Computed values

1. ZrNa2K2Se4 [C2/m, monoclinic]: DFT (r2SCAN) (remark: doubtful) conduction-band effective mass 0.68 m0
2. anatase (TiO2), -2% biaxial strain parallel to (100): HSE06+BSE binding energy E_b of the lowest-energy direct exciton 0.340 eV, E_opt (first bright exciton) 3.655 eV, refractive index at 589 nm including excitonic effects 2.551; vs measured: TiO2 (I41/amd): exciton binding 0.18 eV (for the direct exciton, relative to the direct gap, at 20 K, by photoemission and ellipsometry, on an n-doped single crystal); unstrained TiO2 (anatase, I41/amd): refractive index 2.5 (visible light, approximate average value)
3. hexagonal close-packed Ti, -1.2% biaxial strain parallel to (10-10): vdW-DF N(E) within ~0.2 eV of E_F 1.189 states/eV per atom, average band velocity magnitude at E_F 2.620 10⁵ m/s, elastic strain energy 3.128 meV atom⁻¹, average in-plane normal stress (+ tensile, − compressive) -2.152 GPa
4. In2AlGaPAs3 [Cm]: DFT-LDA E_form -0.30 eV/atom